Measurements on RuSrO3 (Pnma) find an ordered moment of 1.4 μB (for Ru, at a low temperature, by neutron diffraction, on a powder).
Q: What does DFT (PBEsol) give for RuSrO3 (Imma) (under biaxial strain of +3% in the (001) plane, other dimensions fixed)?
A: The electronic density of states near the Fermi level (within about 0.2 eV) is 0.436 states/eV per atom, the degree of spin polarisation around E_F is -43.16 %, the maximum local spin moment is 1.030 μB, the strain-induced change in total energy is 24.42 meV/atom and the mean in-plane stress σ_∥ (positive = tensile) is 10.54 GPa.

Task: estimate the r2SCAN meta-GGA result for Ti2NbHf2C5 (R3m) (biaxial ε_∥ = +1.5%, (0001) plane).
Answer: electronic density of states near the Fermi level (within about 0.2 eV) 0.217 states/eV per atom, strain-induced change in total energy 9.052 meV/atom and mean in-plane stress σ_∥ (positive = tensile) 8.424 GPa

Q: What does WC give for NiRu (R-3m)?
A: The electronic density of states near the Fermi level (within about 0.2 eV) is 1.335 states/eV per atom and the ⟨v_F⟩ is 3.614 10⁵ m/s.

Q: What does DFT (PBE) give for CrFeSi2 (P2_1)?
A: The electronic density of states near the Fermi level (within about 0.2 eV) is 0.764 states/eV per atom, the degree of spin polarisation around E_F is -15.87 % and the maximum local spin moment is 0.697 μB.

Q: What does DFT (PBEsol) give for delafossite CoPdO2 (R-3m)?
A: The electronic density of states near the Fermi level (within about 0.2 eV) is 1.058 states/eV per atom and the ⟨v_F⟩ is 1.824 10⁵ m/s.

Q: What does r2SCAN meta-GGA give for V2Ti2Si3Ge (Pm)?
A: The electronic density of states near the Fermi level (within about 0.2 eV) is 0.637 states/eV per atom.

Q: What does WC give for Au2Th (P6/mmm) (at 6 GPa)?
A: The electronic density of states near the Fermi level (within about 0.2 eV) is 0.596 states/eV per atom and the ⟨v_F⟩ is 4.993 10⁵ m/s.

Q: What does DFT (PBEsol) give for AlHf (P-6m2) (uniaxially strained by +2% along [1-100])?
A: The electronic density of states near the Fermi level (within about 0.2 eV) is 1.083 states/eV per atom, the ⟨v_F⟩ is 3.771 10⁵ m/s, the strain-induced change in total energy is 1.644 meV/atom and the uniaxial stress (tension positive) is 1.572 GPa.

Task: estimate the DFT (PBE) result for Fe2TiHfH2 (Amm2) (biaxial ε_∥ = -0.8%, (001) plane).
Answer: electronic density of states near the Fermi level (within about 0.2 eV) 0.752 states/eV per atom, degree of spin polarisation around E_F -14.36 %, strain-induced change in total energy 1.326 meV/atom and mean in-plane stress σ_∥ (positive = tensile) -2.537 GPa

Q: What does DFT (PBE) give for HfTe2 (P-3m1)?
A: The electronic density of states near the Fermi level (within about 0.2 eV) is 0.296 states/eV per atom and the ⟨v_F⟩ is 5.145 10⁵ m/s.

Task: estimate the DFT (PBE) result for hcp Ge.
Answer: electronic density of states near the Fermi level (within about 0.2 eV) 0.456 states/eV per atom

Q: What does DFT (PBE) give for LaPt5 (P6/mmm) (+1.5% biaxial strain in the (0001) plane) (remark: doubtful)?
A: The electronic density of states near the Fermi level (within about 0.2 eV) is 0.644 states/eV per atom.